Computed values

Calculations on the (110) face of zinc-blende cadmium telluride (9.4 Å film) with MACE-MPA-0+D3(BJ) (machine-learned potential) yield a surface energy of 0.32 J/m².
With optB88-vdW, we obtain for a neutral v_Zr center in ordered Zr0.5Ti0.5N in No. 166 (32-atom cell, from the pure elements) (remark: doubtful: it includes the strain energy of another functional's geometry) a formation energy of 2.75 eV.
With DFT-PBEsol, we obtain for a neutral O interstitial in monoclinic HfO2 in P21/c (24-atom cell) a calculated widest gap near the Fermi level of 3.523 eV and a calculated gap between filled and empty levels of 3.523 eV. Experimentally, undoped HfO2 (P21/c) has a band gap of 5.9 eV.
With PBE+D3(BJ), we obtain for a S_I center (site 2 of 2) in β-bismuth monoiodide in No. 12 (1 in 12) (remark: doubtful) a substitution energy of 0.86 eV.
With DFT-PBEsol, we obtain for a neutral v_Ti center (site 2 of 2) in NbO8Ti3 in No. 65 (24-atom cell, from the pure elements) a formation energy of 9.39 eV.
Calculations on Zn at the B position in a sheet of BN (in-plane biaxial strain ε = +1.6%, substitution fraction 1/16) with DFT (LDA) (remark: doubtful: it includes the strain energy of another functional's geometry) yield a substitution energy of 6.40 eV.
With DFT-PBEsol, we obtain for M-yttrium niobate a volume of 12.1 Å³ per atom. Measurements on it find a volume of 12.36 Å³/atom (diffraction).
Calculations on a neutral Ca vacancy in Rb2Ca2AsSb in P4mm (under +1.5% of biaxial strain in the (001) plane, 24-atom cell) with DFT-PBEsol (remark: doubtful) yield a net spin moment of the cell of 2.002 μB.
With DFT-PBEsol, we obtain for the (100) face of B2CoW2 in No. 71 (6.3 Å film) a work function of 4.79 eV.
With PBE+D3(BJ), we obtain for a sheet of HfVS4 in P2/c (1 layer) a mean distance to the nearest neighbour of 2.401 Å, a height between the outermost atoms of 2.953 Å, a lattice constant a of 5.898 Å and a lattice constant b of 6.857 Å.
Calculations on a neutral v_P center (next to 3 Mn and 6 Ni) in MnNiP in No. 189 (27-atom cell) with DFT-r2SCAN yield a density of states within about 0.4 eV of the Fermi level of 0.491 states/eV per atom, a spin polarisation near the Fermi level of -23.59 %, a net spin moment of the cell of 27.97 μB and a largest spin moment on one atom of 3.416 μB.
With DFT-r2SCAN, we obtain for a Ga_Ge center (3-fold site) in Cr3Ge2 in No. 187 (1 in 12) a lattice constant a of 4.056 Å, a lattice constant c of 4.801 Å, a mean distance from the doped site to its 3 nearest neighbours of 2.353 Å and a change in volume per atom of 0.031 %.
Calculations on the (110) surface of γ-TiAl in P4/mmm (16.0 Å film) with EAM (force field) yield a surface energy of 1.18 J/m².
With PBE+D3, we obtain for a two-dimensional structure of ordered GaTe0.5Se0.5 in No. 164 (3 layers) (remark: doubtful) an electron affinity of 4.34 eV.
With DFT-PBEsol, we obtain for the (11-20) surface of InGaAl2P4 in R3m (3.9 Å film) an electron affinity of 3.82 eV.
Calculations on an Au_Cd center in cadmium chromium selenide in No. 141 (1 in 4) with DFT (LDA) yield a net spin moment of the cell of 23.08 μB and a largest spin moment on one atom of 3.146 μB.